LAK run on TiOCl (titanium(III) oxychloride) (space group Pmmn) finished: atomic volume = 17.4 Å3/atom; vs observed: volume 17.06 Å³/atom (diffraction)
rev-vdW-DF2 run on Nowotny–Juza CdLiP finished: atomic volume = 18.8 Å3/atom
SCAN run on B2 OsTi finished: atomic volume = 14.4 Å3/atom; vs observed: volume 14.61 Å³/atom (diffraction)
DFT-PBEsol run on xenotime terbium phosphate finished: static relative permittivity = 8.9; vs observed: static permittivity 8.5 (ceramic, microwave frequency)
DFT-PBE run on GaS9SbSm4 (space group Aea2) finished: ΔE_f = -1.55 eV per atom
DFT-r2SCAN run on half-Heusler HfPtSn finished: atomic volume = 21.2 Å3/atom; vs observed: volume 20.94 Å³/atom (diffraction)
vdW-DF3-opt2 run on SrFe2As2 (Sr-122) (space group I4/mmm) finished: lattice constant a = 3.896 Å, c lattice constant = 12.017 Å; vs observed: a = 3.92, c = 12.36 Å (tetragonal, 298 K)
optB88-vdW run on La5Si3 (space group I4/mcm) finished: net spin moment = 0.00 Bohr magnetons per atom
QSGW run on B4C (space group Cm), on the r2SCAN structure finished: calculated direct band gap = 4.69 eV; vs observed: B4C (rhombohedral, R-3m): band gap 2.1 eV (298 K, listed as direct)
AM05 run on beta-germanium disulfide (space group P2_1/c) (remark: it relaxed far from the starting structure) finished: calculated bandgap energy = 2.43 eV; vs observed: GeS2 (phase not stated): band gap 3.4 eV
DFT (LDA) run on BiTeI (space group P3m1) (remark: of the electrons alone, at long wavelengths) finished: real part of the refractive index = 3.79, n_max − n_min = 0.639
DFT (LDA) run on Heusler GaMnRu2 finished: ΔE_f = -0.17 eV per atom
AM05 run on hexagonal copper(II) selenide finished: atomic volume = 19.5 Å3/atom; vs observed: volume 19.31 Å³/atom (diffraction)
QSGW with the vertex run on AuI3Rb (space group C2/m), geometry optimized at the r²SCAN+rVV10 level finished: calculated direct band gap = 1.26 eV
vdW-DF-cx run on GaNTi2 (space group P6_3/mmc) finished: elastic stiffness coefficient c33 = 295 GPa, elastic stiffness coefficient c44 = 130 GPa, elastic stiffness coefficient c66 = 116 GPa
PBE+D3 run on szomolnokite (FeSO4·H2O) (space group C2/c) (remark: D3 may have made this false) finished: G (polycrystalline average) = 24.9 GPa, isotropic modulus of elasticity E = 64.2 GPa, isotropic Poisson's ratio = 0.290, elastic stiffness coefficient c11 = 123 GPa, elastic stiffness coefficient c12 = 57.6 GPa, elastic stiffness coefficient c13 = 31.7 GPa
SCAN run on rock-salt TiC (space group Fm-3m) finished: bulk elastic modulus = 267 GPa; vs observed: bulk modulus 240 GPa
r2SCAN+rVV10 run on Sr2AlNbO6 (strontium aluminum niobate) (space group Fm-3m) finished: lattice constant a = 7.767 Å; vs observed: a = 7.779 Å (295 K, X-ray powder diffraction)
SCAN run on alpha-lithium iridate finished: m_spin(Ir) = 0.49 μB; vs observed: ordered moment 0.4 μB (for Ir, 5.9 K, neutron powder diffraction)
DFT-r2SCAN run on antifluorite potassium oxide finished: atomic volume = 21.5 Å3/atom; vs observed: volume 22.22 Å³/atom (diffraction)
vdW-DF-cx run on CsCl-type AgMg finished: ΔE_f = -0.24 eV per atom; vs observed: formation enthalpy -36.9 kJ/mol (273 K, tin solution calorimetry)
DFT (LDA) run on MgCu2-type lanthanum dialuminide finished: atomic volume = 21.3 Å3/atom
optB88-vdW run on CsGdTe3Zn (space group Cmcm) (remark: in its own antiferromagnetic order) finished: net spin moment = 0.00 Bohr magnetons per atom
RPA run on Au2Ti (space group I4/mmm), structure from r2SCAN relaxation (remark: from hcp Ti) finished: ΔE_f = -0.44 eV per atom
DFT-r2SCAN run on rhombohedral praseodymium aluminate finished: bulk elastic modulus = 206 GPa
r2SCAN+rVV10, harmonic run on HgCl (space group I4/mmm) finished: ω_max(Γ) with LO-TO splitting = 276 cm-1
rev-vdW-DF2 run on L10 iron platinum finished: ΔE_f = -0.21 eV per atom; vs observed: formation enthalpy -45.9 kJ/mol, or -0.238 eV per atom (give or take 0.02)
DFT-PBEsol run on orthorhombic ZnGeN2 (space group Pna21) finished: ΔE_f = -0.32 eV per atom
SCAN run on InF3 (indium fluoride) (space group R-3c) finished: atomic volume = 14.5 Å3/atom; vs observed: volume 15.19 Å³/atom (diffraction)
r2SCAN+D4 run on monoclinic boron sulfide finished: atomic volume = 20.0 Å3/atom; vs observed: volume 20.04 Å³/atom (diffraction)
r2SCAN+D3 run on rutile ZnF2 (space group P42/mnm) finished: G (polycrystalline average) = 35.7 GPa, isotropic modulus of elasticity E = 97.5 GPa, isotropic Poisson's ratio = 0.364, elastic stiffness coefficient c11 = 132 GPa, elastic stiffness coefficient c12 = 110 GPa, elastic stiffness coefficient c13 = 99.5 GPa; vs observed: shear modulus 39.4 GPa, Poisson's ratio 0.341 (rutile, 298 K, Hill average of single-crystal constants, ultrasonic pulse), C11 125.5 GPa, C12 91.8 GPa, C13 83 GPa
BEEF-vdW run on α-scandium finished: atomic volume = 24.6 Å3/atom; vs observed: volume 24.97 Å³/atom (diffraction)